Simulation summary

CsNaMnH6 (space group F-43m)
functional: PBEsol
calculated energy band gap: 2.24 eV

orthorhombic InAl2Sc3Y2N8 (space group Pmm2), under +1.8% shear between [100] and [010]
functional: r2SCAN
CBM effective mass: 0.36 m₀

trigonal Ni2SSe (space group P3m1)
functional: rSCAN
E_form: -0.31 eV/atom

tetragonal MnGa2Se4 (manganese gallium selenide) (space group I-42m), under biaxial strain of -2.4% in the (001) plane
functional: PBE
net spin moment: 0.00 μB/atom

HfNiSi (space group F-43m)
functional: PBEsol
calculated direct gap Eg,dir: 1.077 eV

CdO (space group F-43m), +0.75% biaxial strain in the (001) plane
functional: PET-OMat-S (machine-learned potential)
atomic volume: 17.1 A^3/atom
experiment: unstrained CdO (Fm-3m): volume = 12.94 Å³/atom (diffraction)

trigonal PbSiGe2 (space group P3m1)
functional: TPSS
DOS at the Fermi level: 0.218 states/eV per atom
average Fermi velocity: 4.305 10⁵ m/s

GeBi3GaTe7 (space group P3m1)
functional: r2SCAN
calculated energy band gap: 0.00 eV

monoclinic SnGeSi2O8 (space group Pm), under biaxial strain of +1.5% in the (001) plane
functional: HSE06@PBE
calculated energy band gap: 4.04 eV

cubic Ti (titanium) (space group Fm-3m)
functional: CHGNet 0.3.0 (machine-learned potential)
G_Hill: 6.03 GPa
Young's modulus E in the Hill approximation: 17.66 GPa
c11: 87.54 GPa
c12: 81.03 GPa
c44: 9.09 GPa
νH: 0.465
experiment: Ti (P63/mmc): shear modulus = 44.8 GPa (polycrystal, annealed), Young's modulus = 105 GPa (293 K), Poisson's ratio = 0.321 (isotropic)

orthorhombic CrNbN2 (space group Pmm2)
functional: PBEsol
DOS within ~0.2 eV of EF: 0.452 states/eV per atom
average Fermi velocity: 2.721 10⁵ m/s

hexagonal Pb2RbPBr2 (space group P-6m2), under biaxial strain of +2% in the (0001) plane
functional: RPBE
atomic volume: 36.6 A^3/atom